Simulation summary

rev-vdW-DF2 gives V₂SeS (C2/m) a density of states within about 0.2 eV of the Fermi level of 0.979 states/eV per atom.
r²SCAN predicts that PtFe (Pm3̄m) (remark: not the ground state) has a volume of 14.2 Å³/atom. Measurements on PtFe (P4/mmm) find a volume of 13.70 Å³/atom (diffraction).
MACE-MPA-0 (machine-learned potential) gives Hf2SnSiO8 (Imm2) a shear modulus (Hill average) of 105.7 GPa, a Young's modulus (Hill average) of 270.2 GPa, a highest zone-centre vibration of the computed cell of 800.6 cm⁻¹, an energy relative to the Cmm2 order of -5.776 meV/atom, a Poisson's ratio (Hill average) of 0.278 and a longitudinal speed of sound in a polycrystal of 6.701 km/s.
r2SCAN+SOC gives a sheet of Ta4MoS10 a work function of 6.00 eV.
r²SCAN gives CsCl-type TiRu a volume of 14.5 Å³/atom. Experimentally, TiRu (Pm-3m) has a volume of 14.42 Å³/atom (diffraction).
PBE+D3(BJ) gives CuInBr₄ (C2/m) (under 2 GPa) a longest distance from In to its first shell of neighbours of 2.730 Å and a change in volume of -7.391 %.
PBEsol gives AlGaP2Se8 (C2) a mean electron effective mass of 0.57 m_e.
PBEsol predicts that GaBCO (P3m1) (under 10 GPa) has a volume of 8.5 Å³/atom.